According to DFT (PBE), triclinic ZrTiSi2O8 (P1) has a volume of 22 Å³/atom.

At the PET-OMat-S (machine-learned potential) level, cubic PtNiSi (F-43m) (remark: without LO-TO splitting) shows a top optical phonon of 263 cm-1.

At the DFT-LDA level, 2H-AlP shows a lowest optical phonon at the zone centre (negative if imaginary) of 99.70 cm⁻¹ and a mean electronic relative permittivity of 8.462. In experiments on AlP (F-43m), the electronic permittivity is 7.54.

At the hybrid DFT (HSE06) level, monoclinic TiGe2O6 (C2) (at the lattice parameters of TiSi2O6) shows a calculated smallest direct gap of 6.158 eV.

At the DFT (PBEsol) level, layered hexagonal ScN (remark: without LO-TO splitting) shows a top optical phonon of 502 cm-1. Experiment gives ScN (Fm-3m) a highest zone-centre phonon of 340.7 cm⁻¹ (film, spectroscopic ellipsometry).

According to rev-vdW-DF2, TiMo2ReS8 (P-6m2) (+1.5% shear strain between [11-20] and [1-100]) (remark: doubtful) has a density of states within about 0.4 eV of the Fermi level of 0.302 states/eV per atom.

According to TPSS, tetragonal MnFeNi6 (P4/mmm) has a density of states within about 0.2 eV of the Fermi level of 0.661 states/eV per atom, a spin polarisation near the Fermi level of -39.57 % and a largest spin moment on one atom of 3.282 μB.

At the MACE-MPA-0 (machine-learned potential) level, cubic Ta6PtAl (Pm-3) shows a volume of 17 Å³/atom.

According to MS2, rhombohedral As2SeTe2 (R-3m) has a mean electron mass of 0.07 m_e.

According to DFT (r2SCAN), Na2H3CO4F (P21/m) (-1% biaxial strain in the (010) plane) has a mean electron mass of 0.58 m_e.

At the DFT (PBE) level, trigonal Sn2Si4C5Ge (P3m1) (+3% equibiaxial strain in (0001)) shows a calculated band gap of 0.0 eV.

According to DFT (PBE), tetragonal PdHgPb4 (I422) (-2% strain applied along the [001] axis) has a volume of 27 Å³/atom.

At the mBJ level, cubic Ge2ZrSnO6 (Fm-3m) (remark: doubtful) shows a hole mass (harmonic mean over directions) of 1.582 m_e.

At the DFT (PBE) level, monoclinic In2Ga2N3Sb (Pm) shows a density of states within about 0.2 eV of the Fermi level of 0.127 states/eV per atom.

According to DFT (r2SCAN), orthorhombic Fe3CoNi3 (Imm2) has a density of states within about 0.2 eV of the Fermi level of 0.746 states/eV per atom, a spin polarisation near the Fermi level of -64.97 % and a largest spin moment on one atom of 2.900 μB.

At the DFT (PBE) level, a 2D form of NbTe2 shows a density of states within about 0.2 eV of the Fermi level of 0.764 states/eV per atom.

At the DFT (r2SCAN) level, cubic LaF3 (Pm-3m) shows a calculated smallest direct gap of 7.601 eV. When LaF3 (P-3c1) is measured, the band gap is 9.7 eV.

At the PW91 level, monoclinic Sn2STe (Cm) (-1% strain applied along the [100] axis) shows an energy relative to the unstrained cell of 0.566 meV/atom and a uniaxial stress, positive in tension of -0.210 GPa.

At the DFT (PBE) level, rhombohedral InGaAl2O6 (R3) (-1.2% equibiaxial strain in (0001)) shows a volume of 10 Å³/atom.

According to DFT (PBE), orthorhombic TiAlNb5Ru7 (Amm2) (under uniaxial strain of +3% in the [010] direction, other dimensions fixed) has an energy relative to the unstrained cell of 14.25 meV/atom and a uniaxial stress, positive in tension of 9.255 GPa.

According to HSE06@PBE, trigonal Cd2ZnS2Se (P3m1) (+1.2% strain applied along the [11-20] axis) has a calculated smallest direct gap of 1.881 eV.

At the DFT (PBEsol) level, Al5GaN6 (P31m) (-1.5% uniaxial strain along [0001]) shows a calculated smallest direct gap of 3.693 eV.

According to EAM (force field), orthorhombic Fe2Pt3Ni3 (Cmmm) (+3% strain applied along the [010] axis) has a volume of 12 Å³/atom.

According to DFT (PBEsol), rhombohedral Li2Br3 (R-3c) (at 6 gigapascals) has a volume of 19 Å³/atom.

According to DFT (PBE), hexagonal Mo3Sn (P6_3/mmc) (remark: doubtful: it includes the strain energy of another functional's geometry) has an energy of formation of 0.2 eV/atom.

At the DFT (r2SCAN) level, trigonal MgAl2CGe (P3m1) (at 6 gigapascals) shows a lattice constant a of 3.685 Å, a lattice constant c of 6.135 Å, a density of 3.749 g/cm³, a mean distance to the nearest neighbour of 2.243 Å, a shortest distance from C to its first shell of neighbours of 2.043 Å and a longest distance from C to its first shell of neighbours of 2.156 Å.

According to PET-OMat-S (machine-learned potential), a 2D form of TaWS2Se2 (-1.6% in-plane uniaxial strain perpendicular to the shortest lattice vector) has an energy relative to the unstrained cell of 2.143 meV/atom and a uniaxial stress, positive in tension of -1.344 N/m.

At the DFT (PBEsol) level, β-Si3N4 (at 7.5 gigapascals) shows a change in volume of -2.886 %.

According to SevenNet-0 (machine-learned potential), monoclinic In3Ag5O4 (C2/m) has a shear modulus (Hill average) of 5.85 GPa and a Young's modulus (Hill average) of 16.84 GPa.

According to DFT (r2SCAN), monoclinic Ta4WTiC6 (C2/m) (+1.2% equibiaxial strain in (100)) has a density of states within about 0.4 eV of the Fermi level of 0.316 states/eV per atom, an energy relative to the unstrained cell of 6.000 meV/atom and a mean in-plane stress, positive in tension of 7.416 GPa.

According to DFT (PBEsol), cubic FeSiAs (F-43m) has a density of 6.319 g/cm³, a mean distance to the nearest neighbour of 2.384 Å, a lattice constant a of 5.507 Å and a mean distance from the Fe site to its 8 nearest neighbours of 2.384 Å.

At the AM05 level, orthorhombic GeSiCSn (Pmm2) shows a density of states within about 0.2 eV of the Fermi level of 0.297 states/eV per atom and a mean Fermi velocity of 8.048 10⁵ m/s.